## PaNi5 (space group P6/mmm, #191), (11-20) slab
r²SCAN results
γ_surf: 2.17 J/m^2

## La2YThN4 (space group R-3m, #166)
r²SCAN results
formation energy from the elements: -1.70 eV/atom

## Ti2InN (space group P63/mmc, #194)
r²SCAN results
formation energy from the elements: -1.21 eV/atom

## NaSr2AsO4 (space group Pmn21, #31)
r²SCAN results
volume per atom: 15.7 A^3/atom

## orthorhombic perovskite bismuth indate (space group Pna21, #33), (110) slab
r²SCAN results
VBM depth below vacuum: 5.65 eV

## Y2SeS2 (space group Immm, #71), (011) slab
r2SCAN+rVV10 results
VBM depth below vacuum: 6.21 eV

## BaMn3Co8Ge3As2 (space group P-4m2, #115)
r²SCAN results
formation energy from the elements: -0.29 eV/atom

## Ga2O3 (space group R-3m)
r2SCAN+rVV10 results
shear elastic modulus: 30 GPa
Young's modulus E: 80 GPa
experimental value: Ga2O3 (C2/m): shear modulus = 79.9 GPa (single crystal, resonant ultrasound spectroscopy); Ga2O3 (β, C2/m): Young's modulus = 261 GPa (single crystal, thin suspended crystal, nanomechanical resonator)

## La3NdNi4 (space group P3m1, #156)
r²SCAN results
mass per unit volume: 6.42 g cm⁻³
signed distance to the hull of all other phases (positive above): 26 meV per atom
density of states at the Fermi level: 1.09 per eV per atom

## Ca2ZrTe4 (space group Pbam, #55)
r2SCAN+rVV10 results
volume per atom: 32.2 A^3/atom

## CsSc10Te12 (space group P2/m, #10)
r²SCAN results
volume per atom: 30.3 A^3/atom

## Pr2SeS2 (space group I-42d)
HSE results
remark: 4f levels left out
computed band gap Eg: 2.55 eV